First-principles data

Crystal	Space group	System	Functional	Remark	Result	experiment
chalcopyrite AgInS2	I-42d	-	optB88-vdW	doubtful: the gap is so narrow that the bands may be inverted	electron band mass 0.07 m0	-
Cu₆CSe	P6̄m2	under an applied pressure of 12 GPa	GGA-PBE	-	near-Fermi-level density of states (DOS, window half-width ≈ 0.2 eV) 0.196 states/eV per atom	-
W₂S₃Se	P3̄m1	-	rev-vdW-DF2	doubtful: it includes the strain energy of another functional's geometry	formation energy from the elements -0.9 eV/atom	-
Zr₃SnPb₂O₉	P3̄m1	-	r2SCAN meta-GGA	-	electron band mass 0.32 m0	-
Mo₃MnP₄	P6̄m2	under an applied pressure of 7.5 GPa	GGA-PBEsol	-	cell volume per atom 13 Å³ per atom	-
Ni₃Pt₃P₂	P4̄m2	-	DFT-LDA	-	calculated band-gap energy 0.0 eV	-
A15 AlV₃	-	ferromagnetic (111) sheets with alternating magnetization	GGA-PBE	-	cell volume per atom 14 Å³ per atom	-
cuprite (Cu₂O)	-	(001) in-plane biaxial strain of -1.5%	r2SCAN meta-GGA	-	calculated band-gap energy 0.8 eV	unstrained Cu2O (cuprite, Pn-3m): band gap = 2.0 eV
CdZnSeTe	R3m	-	PET-MAD-S 1.6 (machine-learned potential)	-	min. optical phonon freq. at Γ (imag. as negative) 40.16 1/cm	-
fluorite-type Ga₂Au	-	-	optB88-vdW	-	near-Fermi-level density of states (DOS, window half-width ≈ 0.2 eV) 0.334 states/eV per atom; mean carrier speed at the Fermi energy 11.08 10⁵ m/s; shear modulus (VRH average) 14.46 GPa; polycrystalline Young's modulus (Hill) 40.46 GPa; c11 79.76 GPa; c12 60.04 GPa	-
AgLi₃Ce₂	R3̄m	-	GGA-PBEsol	-	net magnetization 0.4 Bohr magnetons per atom	-
MoWO₆	P4/nmm	biaxially strained by +1% in the (001) plane, cell otherwise fixed	GGA-PBE	-	calculated direct band gap 0.172 eV	-
In2GeSiO7	Cm	+1% biaxial strain in the (001) plane	HSE06@PBE	-	calculated band-gap energy 4.2 eV	-
CeLaH₆	R3̄m	-	GGA-PBEsol	-	spin polarisation in the vicinity of the Fermi level 98.31 %; maximum local spin moment 0.915 Bohr magnetons	-
Ti₃ZrO₈	C222	(100) in-plane biaxial strain of -2.4%	PET-OMat-S (machine-learned potential)	-	cell volume per atom 12 Å³ per atom	-
HfZrBa₂O₆	P4/mmm	relaxed from Pmmm	GGA-PBE	-	formation energy from the elements -3.3 eV/atom	-
Cd₂EuP₂	P3̄m1	under an applied pressure of 6 GPa	DFT-LDA	-	net magnetization 1.4 Bohr magnetons per atom	Cd2EuP2 (trigonal CaAl2Si2-type, P-3m1) at ambient pressure: saturation moment per atom = 1.38 μB (1.8 K, magnetometry)
h-BN	P63/mmc	+1.5% uniaxial strain along [0001], other dimensions held	DFT-LDA	-	E(ε) − E(0) 0.274 meV/atom; σ (uniaxial, tension positive) 0.660 GPa	-
GaF3	R-3c	-	GGA-PBEsol	-	cell volume per atom 12 Å³ per atom	volume = 11.77 Å³/atom (293 K, diffraction)
omeiite (OsAs2)	Pnnm	+0.5% biaxial strain in the (010) plane	GGA-PBE	-	electron band mass 0.30 m0	-
Ti₂SnBa₃O₉	P4/mmm	-	PBE0+D3(BJ)-ATM	-	calculated band-gap energy 3.9 eV	-
SnGeTe₂	R3̄m	biaxially strained by +3.6% in the (0001) plane, cell otherwise fixed	DFT-LDA	without LO-TO splitting	maximum zone-center phonon frequency (no LO-TO splitting) 135 1/cm	-
Mn₂LaBaSb₄	I4mm	(110) in-plane biaxial strain of +1.2%	GGA-PBE	-	cell volume per atom 29 Å³ per atom	-
hexagonal SnPt	-	[112̄0] axis strained uniaxially by -3%	GGA-PBEsol	-	calculated band-gap energy 0.0 eV	unstrained SnPt (B8_1, P63/mmc): band gap = 0 eV (a metal, no gap)